Calculated properties

r2SCAN meta-GGA run on SnSi3 (P-4m2) finished: V/N = 23.4 Å3/atom
r2SCAN meta-GGA run on InAlP2 (Pmc21), (110) surface, 10.4 Å thick film finished: calculated Eg = 1.87 eV [measured: Al0.5In0.5P (alloy, F-43m): smallest direct gap 2.69 eV (film, 5 K)]